[PBEsol] TiGeO4 (space group Cmmm), (010) surface, 6.4 Å film: calculated min. direct gap = 1.820 eV
[rSCAN] CaPbS2 (space group R-3m), (11-20) surface, 8.1 Å film: conduction band minimum below the vacuum level = 2.51 eV
[PET-OMat-S (machine-learned potential)] rutile SnO2 (space group P42/mnm), neutral H interstitial, 24-atom cell, Sn-rich: energy of formation = 0.23 eV
[PBE] rhombohedral nickel trialuminide (space group R3̄m, rhombohedral), (112̄0)-oriented surface, 8.6 Å thick film: vacuum work function = 4.17 eV
[PET-MAD-S 1.6 (machine-learned potential)] tetragonal GePdPt₅Si₅ (space group P4mm, tetragonal), V_{Pt}[0] (site 5 of 5), 48 atoms per supercell, pure elements as reference: energy of formation = 1.74 eV
[PET-OMat-S (machine-learned potential)] hexagonal Co₃GeSi₂Ti₃ (space group P6̄2m, hexagonal): Hill-averaged shear modulus G_H = 86.69 GPa, VRH Young's modulus = 222.5 GPa, elastic stiffness c11 = 273.2 GPa, elastic stiffness c12 = 104.0 GPa, elastic stiffness c13 = 134.1 GPa, elastic stiffness c33 = 248.7 GPa
[PBE] tetragonal barium platinum sulfide (BaPt₂S₃) (space group P4₁2₁2, tetragonal), V_{Pt}[0], 24 atoms per supercell, pure elements as reference: energy of formation = 2.37 eV
[r2SCAN] monoclinic CoGe₂Ni₃Si₂ (space group Pm, monoclinic): electronic density of states near the Fermi level (within about 0.4 eV) = 0.309 states/eV per atom
[PBE] tetragonal scandium tantalate (space group I4̄m2, tetragonal), N_{O} (next to 1 Sc and 2 Ta), 1/20 substitution (remark: doubtful: it includes the strain energy of another functional's geometry): energy of substitution = 5.10 eV
[PET-OMat-S (machine-learned potential)] monoclinic yttrium aluminum tin silicide (Y₂AlSnSi₂) (space group C2/m, monoclinic): Hill-averaged shear modulus G_H = 41.95 GPa, VRH Young's modulus = 106.0 GPa
[PBE] SnGe2CSi8 (space group Cm) (remark: doubtful: the cell and its end members may not have kept one structure): energy relative to the composition-weighted average of SnGe₃Si₈ and SnC₃Si₈ in their P1 forms = 92.38 meV atom⁻¹
[PET-MAD-S 1.6 (machine-learned potential)] rhombohedral CGeSiSn (space group R3m, rhombohedral): ΔE_f = 0.35 eV atom⁻¹
[PBE] tetragonal calcium oxide (space group I4/mmm, tetragonal), Na_{Ca}, +3% biaxial strain in the (001) plane, 1/16 doping (remark: doubtful): net spin magnetisation per cell = 0.438 μ_B, largest on-site spin moment = 0.051 μ_B
[PBE] ordered GaSe₀.₅S₀.₅, V_{S}[0] in a sheet, simulation box of 36 atoms: calculated largest energy gap near the Fermi level = 0.830 eV, calculated gap between the highest occupied and lowest unoccupied levels = 0.830 eV
[LDA] gallium-I, (0 1 0)-oriented surface, 3.8 Å thick film (remark: doubtful: it includes the strain energy of another functional's geometry): specific surface energy = 0.81 J/m2 [measured: Ga (Cmce): mean surface energy = 0.77 J/m² (293 K)]
[vdW-DF] MgZnO2 (space group P3m1), neutral Mg-on-Zn antisite (site 1 of 3), 36-atom cell, from the pure elements (remark: doubtful: it includes the strain energy of another functional's geometry): energy of formation = -2.40 eV
[PET-MAD-S 1.6 (machine-learned potential)] RuPdSi4 (space group R-3m), As substituting for Si (10-fold site), 1 in 16: energy of substitution = 0.50 eV
[r2SCAN+rVV10] Na3AgIn2 (space group Fd-3m), Au substituting for Ag, 1 in 4: electronic density of states near the Fermi level (within about 0.4 eV) = 0.331 states/eV per atom
[PBE] orthorhombic hafnium silicate (space group Cmmm, orthorhombic), (0 1 0)-oriented surface, 6.5 Å thick film: conduction band minimum below the vacuum level = 5.54 eV
[HSE06@PBE] rock-salt NaBr (space group Fm-3m), (001) surface, 15.1 Å film: calculated band-gap energy = 5.26 eV [measured: bulk NaBr (Fm-3m): band gap = 7.1 eV]
[MACE-MPA-0 (machine-learned potential)] monoclinic AsLiSe₂ (space group C2/m, monoclinic): ΔE_f = -0.55 eV atom⁻¹
[SevenNet-l3i5 (machine-learned potential)] Pd2TeSe3 (space group P21): compression modulus = 21 GPa
[r2SCAN+rVV10] tetragonal HfSe₂Si₂Zr (space group P4mm, tetragonal): V/N = 18.5 A^3/atom
[PBE+D3(BJ)] tetragonal ordered Ge₀.₅Si₂.₅N₄ (space group I4̄, tetragonal), Ce_{Si} (site 2 of 2), 1/10 substitution (remark: doubtful: it includes the strain energy of another functional's geometry): energy of substitution = 0.42 eV
[PBE] hexagonal Ni₂Al₅ intermetallic (space group P6₃/mmc, hexagonal): unit cell dimension a = 7.850 Å, c = 7.478 Å
[PBE] trigonal ordered Hg₀.₅Zn₀.₅O (space group P3m1, trigonal), S_{O} (4-fold site), 1/18 substitution (remark: doubtful: it includes the strain energy of another functional's geometry): energy of substitution = 0.75 eV
[PBE] monoclinic Nb₂WMo₂ intermetallic (space group C2/m, monoclinic): V/N = 16.7 A^3/atom
[PW91] triclinic GeHfO₈Si₂ (space group P1̄, triclinic) (remark: doubtful: it includes the strain energy of another functional's geometry): energy relative to the composition-weighted average of Hf₃GeO₈ and Si₃GeO₈ in their C2/m forms = 73.52 meV atom⁻¹
[PBE] tetragonal ordered Hf₀.₅Zr₀.₅O₂ (space group I4₁/a, tetragonal), (1 1 0)-oriented surface, 7.1 Å thick film (remark: doubtful: it includes the strain energy of another functional's geometry): specific surface energy = 0.93 J/m2
[PBE] monoclinic Al₃InN₈SbY₃ (space group Pm, monoclinic): average distance between In and its 4 nearest neighbours = 2.187 Å, average distance between Sb and its 4 nearest neighbours = 2.342 Å
[LDA] rhombohedral scandium aluminate (space group R3c, rhombohedral), (112̄0)-oriented surface, 10.1 Å thick film: calculated band-gap energy = 3.79 eV
[PBEsol] indium, thin (001)-oriented layer, thickness ~12 Å, Ti replacing the outermost In atoms: net magnetic moment μ = 0.44 Bohr magnetons per atom